Simulation summary

When C substituting for N (next to 4 Si) in GeSi5N8 [R-3m] (1 in 16) is calculated with hybrid DFT (HSE06) (remark: doubtful: the moment doesn't fit the electron count, so bands are partly filled on this k-mesh), the calculated maximum bandgap in the neighbourhood of the Fermi energy is 1.776 eV, the calculated highest occupied to lowest unoccupied eigenvalue gap is 0.000 eV, the total spin moment ms of the cell is 0.778 μB and the max. atomic spin moment ms is 0.277 μB.
We ran DFT (PBE) on a neutral germanium vacancy (V_Ge) in CdGeO6SnZn [R3] (40-atom cell) and found that its calculated maximum bandgap in the neighbourhood of the Fermi energy is 0.937 eV and its calculated highest occupied to lowest unoccupied eigenvalue gap is 0.000 eV.
When zinc on the indium site (Zn_In) (next to 1 As and 3 P) in AsGaInP [Cm] (1 in 9) is calculated with DFT (r2SCAN), the calculated maximum bandgap in the neighbourhood of the Fermi energy is 0.811 eV and the calculated highest occupied to lowest unoccupied eigenvalue gap is 0.000 eV.
We ran DFT (LDA) on neutral indium on the gallium site (In_Ga) (site 4 of 4) in Ga2InN3 [P3m1] (36-atom cell) and found that its calculated maximum bandgap in the neighbourhood of the Fermi energy is 0.499 eV and its calculated highest occupied to lowest unoccupied eigenvalue gap is 0.499 eV.
When monoclinic LiO2Y is calculated with DFT (LDA), the calculated maximum bandgap in the neighbourhood of the Fermi energy is 4.073 eV and the calculated highest occupied to lowest unoccupied eigenvalue gap is 4.073 eV.
We ran PBEsol+D3 on a neutral In-on-P antisite in InPS4 [I-4] (30-atom cell) and found that its calculated maximum bandgap in the neighbourhood of the Fermi energy is 1.857 eV and its calculated highest occupied to lowest unoccupied eigenvalue gap is 0.000 eV. Experiment gives undoped InPS4 (I-4) a band gap of 3.44 eV.
When a neutral mercury self-interstitial (Hg_i) in ordered Cd0.8Hg0.2S [Cm] (30-atom cell) is calculated with HSE06@PBE, the calculated maximum bandgap in the neighbourhood of the Fermi energy is 0.877 eV and the calculated highest occupied to lowest unoccupied eigenvalue gap is 0.877 eV.
We ran HSE06@PBE on a neutral selenium self-interstitial (Se_i) in SSb4SeTe4 [P1] (30-atom cell) (remark: doubtful: the k-points may have missed a band edge, or a crossing of bands) and found that its calculated maximum bandgap in the neighbourhood of the Fermi energy is 0.539 eV and its calculated highest occupied to lowest unoccupied eigenvalue gap is 0.539 eV.
We ran optB88-vdW on MoS2Se2W [Pm] and found that its calculated maximum bandgap in the neighbourhood of the Fermi energy is 0.786 eV and its calculated highest occupied to lowest unoccupied eigenvalue gap is 0.786 eV. In experiments on MoS2Se2W (alloy, P63/mmc), the optical gap is 1.74 eV (nanostructure, UV-Vis absorbance).
We ran PBE0 on zinc-blende indium antimonide [F-43m] (remark: doubtful: the run may have ended in a false, metastable or unconverged electronic or spin state) and found that its calculated maximum bandgap in the neighbourhood of the Fermi energy is 0.766 eV and its calculated highest occupied to lowest unoccupied eigenvalue gap is 0.766 eV. As measured, it has a band gap of 0.17 eV (zincblende, 300 K).
When bismuth tellurochloride (BiTeCl) [P6_3mc] (under -1% of biaxial strain in the (0001) plane (on the ordered crystal's own axes)) is calculated with hybrid DFT (HSE06), the calculated maximum bandgap in the neighbourhood of the Fermi energy is 1.828 eV and the calculated highest occupied to lowest unoccupied eigenvalue gap is 1.828 eV. In the lab, BiTeCl (P63mc) shows a band gap of 0.77 eV (an absorption edge that doping may raise slightly, at 5 K, by infrared transmission, on thin flakes).
We ran AM05 on neutral yttrium on the scandium site (Y_Sc) in In2N4ScY [R-3m] (32-atom cell) and found that its calculated maximum bandgap in the neighbourhood of the Fermi energy is 1.734 eV and its calculated highest occupied to lowest unoccupied eigenvalue gap is 1.734 eV.
We ran rev-vdW-DF2 on germanium on the gallium site (Ge_Ga) (6-fold site) in AlGa3Mg2O8 [Imm2] (1 in 6) and found that its calculated maximum bandgap in the neighbourhood of the Fermi energy is 2.598 eV and its calculated highest occupied to lowest unoccupied eigenvalue gap is 0.000 eV.
When ordered Hf0.5Zr0.5O2 [I4_1/a] is calculated with PBE0, the calculated maximum bandgap in the neighbourhood of the Fermi energy is 6.723 eV and the calculated highest occupied to lowest unoccupied eigenvalue gap is 6.723 eV.
We ran DFT (PBE) on In substituting for Ge (site 1 of 3) in Ge3SiO8 [P2] (1 in 6) and found that its calculated maximum bandgap in the neighbourhood of the Fermi energy is 1.862 eV and its calculated highest occupied to lowest unoccupied eigenvalue gap is 0.000 eV.
When ordered Ge1.5Si1.5N4 [R3] is calculated with hybrid DFT (HSE06), the calculated maximum bandgap in the neighbourhood of the Fermi energy is 4.710 eV and the calculated highest occupied to lowest unoccupied eigenvalue gap is 4.710 eV.
We ran revTPSS on lead on the scandium site (Pb_Sc) in BaO6ScSrTa [F-43m] (1 in 4) and found that its calculated maximum bandgap in the neighbourhood of the Fermi energy is 1.677 eV and its calculated highest occupied to lowest unoccupied eigenvalue gap is 0.000 eV.
We ran hybrid DFT (HSE06) on neutral yttrium on the scandium site (Y_Sc) (site 2 of 2) in Al2InN6Sc2Y [P1] (36-atom cell) and found that its calculated maximum bandgap in the neighbourhood of the Fermi energy is 3.548 eV and its calculated highest occupied to lowest unoccupied eigenvalue gap is 3.548 eV.
When AgCl6CsKSc [F-43m] is calculated with hybrid DFT (HSE06), the calculated maximum bandgap in the neighbourhood of the Fermi energy is 5.093 eV and the calculated highest occupied to lowest unoccupied eigenvalue gap is 5.093 eV.
We ran DFT (PBEsol) on bismuth on the titanium site (Bi_Ti) in a sheet of HfSe6TiZr (1 in 4) and found that its calculated maximum bandgap in the neighbourhood of the Fermi energy is 0.223 eV and its calculated highest occupied to lowest unoccupied eigenvalue gap is 0.000 eV.
We ran HSE06@PBE on a neutral Se vacancy in Li2In2SeS3 [C2] (48-atom cell) and found that its calculated maximum bandgap in the neighbourhood of the Fermi energy is 2.970 eV and its calculated highest occupied to lowest unoccupied eigenvalue gap is 2.970 eV.
When the neutral lithium interstitial (Li_i) in CdMg2Te4Zn [P3m1] (32-atom cell) is calculated with DFT (PBE), the calculated maximum bandgap in the neighbourhood of the Fermi energy is 0.999 eV and the calculated highest occupied to lowest unoccupied eigenvalue gap is 0.000 eV.
We ran HSE06@PBE on ordered Ge0.2Si0.8 [Imma] and found that its calculated maximum bandgap in the neighbourhood of the Fermi energy is 1.000 eV and its calculated highest occupied to lowest unoccupied eigenvalue gap is 1.000 eV. As measured, Ge0.2Si0.8 (alloy, amorphous) has an optical gap of 1.62 eV (film, hydrogenated (a-Si1-xGex:H), glow discharge).
We ran PBE+D3(BJ) on spinel magnesium gallate and found that its calculated maximum bandgap in the neighbourhood of the Fermi energy is 3.327 eV and its calculated highest occupied to lowest unoccupied eigenvalue gap is 3.327 eV.